Computed values

formula & space group & theory & remark & formation enthalpy [eV/atom] & experiment \\
\hline
Hf2Co3Al & R-3m & DFT (PBEsol) & - & -0.49 & - \\
In3Al5P6Sb2 & R3m & HSE06 hybrid DFT & doubtful: it includes the strain energy of another functional's geometry & -0.41 & - \\
Pb4SSeTe2 & R3m & r²SCAN+rVV10+SOC & - & -0.48 & - \\
Ga2Al5As5P2 & R3m & HSE06 hybrid DFT & doubtful: it includes the strain energy of another functional's geometry & -0.59 & - \\
AgInP2Se5S & P1 & SevenNet-0+D3(BJ) (machine-learned potential) & - & -0.26 & - \\
Mo2SbP & Pmn21 & r²SCAN+SOC & - & -0.20 & - \\
ZrTi2Ga4 & I4/mmm & PET-OMAD-S (machine-learned potential) & - & -0.58 & - \\
rhodium platinum silicide RhPtSi & F-43m & HSE06 hybrid DFT & - & -1.00 & - \\
intermetallic Rh5Mg & Cmmm & DFT-LDA & - & -0.10 & - \\
γ-CuTi-type TiAg & - & DFT (PBEsol) & - & -0.08 & formation enthalpy -3.199 kJ/mol (powder, direct synthesis calorimetry) \\
Mg4ZnO5 & C2/m & WC & doubtful: it includes the strain energy of another functional's geometry & -2.50 & - \\
francium bismuth fluoride FrBiF6 & R-3 & HSE06 hybrid DFT & - & -2.26 & - \\